First-principles data

2H-WSe2, +1.5% uniaxial strain along [11-20] / HSE06+D3(BJ) / theoretical band gap 1.47 eV; vs experiment: unstrained WSe2 (2H, P63/mmc): band gap 1.2 eV (bulk, indirect)
BaZnOS (P3m1, no. 156) / PBEsol / theoretical band gap 2.17 eV; vs experiment: BaZnOS (Cmcm): band gap 3.9 eV (powder, diffuse reflectance)
CsK3Au2BiSb (Pm, no. 6) / M06-HF / theoretical band gap 5.53 eV
LiNbO3-type ZnSnO3 (R3c, no. 161) / PBEsol+U / theoretical band gap 1.46 eV; vs experiment: band gap 3.4 eV
YZnAsS (R-3m, no. 166), on the lattice of YZnPS / DD-RSH-CAM / theoretical band gap 1.65 eV
Al2S3 (I41md), on the lattice of Ga2S3 / DD-r²SCANH / theoretical band gap 5.30 eV; vs experiment: unstrained Al2S3 (α, P61): band gap 4.1 eV (300 K)
Li2CdGeSe2Te2 (Fmm2, no. 42), +2% biaxial strain in the (010) plane / PBEsol+D3 / theoretical band gap 0.48 eV
Ti2RhC (P63/mmc, no. 194), on the lattice of V2RhC / r²SCAN+SOC / theoretical band gap 0.00 eV
NbAu2Ga (Cmmm, no. 65) / LDA / theoretical band gap 0.00 eV
YNi2GeSb (I4mm, no. 107) / rSCAN / theoretical band gap 0.00 eV
BiBr3 (C2/m, no. 12), -0.5% biaxial strain in the (001) plane / r²SCAN+rVV10 / theoretical band gap 3.04 eV
BaAl2B2O7 (R32, no. 155), on the lattice of BaSb2B2O7 / DD-PBE0 / theoretical band gap 5.97 eV; vs experiment: unstrained BaAl2B2O7 (R32): optical gap 6.19 eV
PtGe (P213, no. 198) / MS-PBEl / theoretical band gap 0.00 eV; vs experiment: PtGe (phase not stated): band gap 0 eV (a metal, no gap)
V2TaSn (Cmcm, no. 63), -2.25% biaxial strain in the (001) plane / revTPSS / theoretical band gap 0.00 eV
LaAg2Pt3 (Cmmm, no. 65) / HSEsol / theoretical band gap 0.00 eV
In2GaAlP4 (P3m1), at 8 GPa / HSE06 / theoretical band gap 1.77 eV; vs experiment: Al0.25Ga0.25In0.5P (alloy, F-43m) at ambient pressure: band gap 2.25 eV (disordered alloy, at direct-indirect crossover composition)